At the rVV10 level, a neutral Sb interstitial in GeBi3SbSe7 (space group P3m1) (36-atom cell) shows a calculated E$_{gap}$ (HOMO-LUMO) of 0.000 eV.

At the r²SCAN+D3(BJ) level, an ultrathin sheet of Ge$_2$CO$_2$ (space group No. 119) (1 layer) shows a calculated energy gap of 2.24 eV.

According to LDA, M'-YTaO$_4$ has a calculated energy gap of 3.91 eV. In experiments on it, the optical gap is 5.1 eV (at an unstated temperature, from absorption and luminescence, on a powder).

According to PET-OMat-S (machine-learned potential), CoNiGeSi (space group No. 31) has a minimum optical phonon frequency ω$_{min}$ at the Γ point (imaginary modes negative) of 124.5 cm⁻¹.

According to r²SCAN+rVV10, Sn replacing Sb in ordered InP$_{0.5}$As$_{0.25}$Sb$_{0.25}$ (space group No. 1) (1 in 4) (remark: doubtful) has a total spin moment per cell of 0.167 μ_B and a largest atomic spin magnetic moment of 0.020 μ_B.

According to PBEsol, S-MgCuAl$_2$ has a mean density of states in a window of roughly ±0.4 eV centred on E$_F$ of 0.270 states/eV per atom.

According to PBE, a neutral missing C atom in H-phase Ti$_2$AlC (32-atom cell, from the pure elements) has a formation energy E$_f$ of 2.93 eV.

At the PBE+D3(BJ) level, the (100) surface of Ga2Al3P2As3 (space group Imm2) (6.0 Å film) (remark: doubtful: it includes the strain energy of another functional's geometry) shows a γ$_{surf}$ of 1.01 J/m².

At the r²SCAN+rVV10 level, the TiIrSi$_2$ (001) surface (space group No. 11) (12.0 Å film) (remark: doubtful: it includes the strain energy of another functional's geometry) shows a γ$_{surf}$ of 2.15 J/m².

According to PBE+D3, the Ga$_3$PAs$_2$ (10-10) surface (space group No. 186) (10.2 Å film) has a conduction band minimum below the vacuum level of 3.88 eV.

At the PBEsol level, the CoPt (001) surface (space group No. 12) (4.4 Å film) shows a work function φ of 5.41 eV.

According to r²SCAN+D3(BJ), Sn replacing Bi in stibnite-type BiSbSe$_3$ (25% Sn) has a lattice parameter along the a axis of 12.08 angstrom, a unit-cell parameter b of 4.026 angstrom, a lattice constant c of 11.40 angstrom, an average distance from the dopant site to its 7 nearest neighbors of 3.027 angstrom and a relative change in volume per atom of -0.638 %.

At the PBE level, Ge replacing Si (next to 2 Co, 2 Ni and 6 Si) in CoNiSi$_4$ (space group No. 129) (1 in 32) (remark: doubtful: it includes the strain energy of another functional's geometry) shows a substitution energy of 0.67 eV.

According to SevenNet-l3i5+D3(BJ) (machine-learned potential), ordered Hf$_{0.25}$Zr$_{0.75}$O$_2$ (space group No. 12) has an enthalpy of formation of -3.40 eV per atom.

According to PBE+D3(BJ), the Cd$_2$ZnS$_2$Se (100) surface (space group No. 44) (6.1 Å film) (remark: doubtful: it includes the strain energy of another functional's geometry) has a γ$_{surf}$ of 0.58 J/m².

According to PET-MAD-S 1.6 (machine-learned potential), Cu$_2$GaBS$_4$ (space group No. 82) has a volume of 16.3 Å^3/atom.

According to PET-OMat-S (machine-learned potential), CaMg$_2$CdN$_2$I$_2$ (space group No. 35) has a volume of 25.4 Å^3/atom.

According to PBE+D3(BJ), a neutral missing vanadium atom (next to 6 S) in ordered VSSe$_{0.5}$Te$_{0.5}$ (space group No. 156) (36-atom cell, from the pure elements) has a formation energy E$_f$ of 4.67 eV.

According to PET-OMat-S (machine-learned potential), neutral Y on the In site in YScInN$_3$ (space group No. 156) (24-atom cell, from the pure elements) has a formation energy E$_f$ of -3.93 eV.

At the PET-OMat-S (machine-learned potential) level, NbTiO$_4$ (space group No. 119) shows a volume of 12.9 Å^3/atom.

According to PBEsol, cubic CsNbO$_3$ has a longitudinal wave velocity of the polycrystalline aggregate of 7.163 km s⁻¹, a shear sound speed (polycrystalline) of 4.236 km s⁻¹ and a Debye temperature Θ$_D$ from the average sound velocity of 582.8 K.

At the PBE level, the (110) surface of HfSiO4 (space group I41/amd) (4.7 Å film) shows a calculated energy gap of 3.94 eV. As measured, bulk HfSiO4 (amorphous) has a band gap of 6.0 eV.

According to rSCAN, Hf replacing Zr in ZrGeTe (space group No. 129) (25% Hf) has a calculated E$_{gap}$ (HOMO-LUMO) of 0.000 eV.

According to PBEsol, a neutral missing Mn atom in K2NiF4-type Sr$_2$MnO$_4$ (28-atom cell, from the pure elements) has a formation energy E$_f$ of 8.54 eV.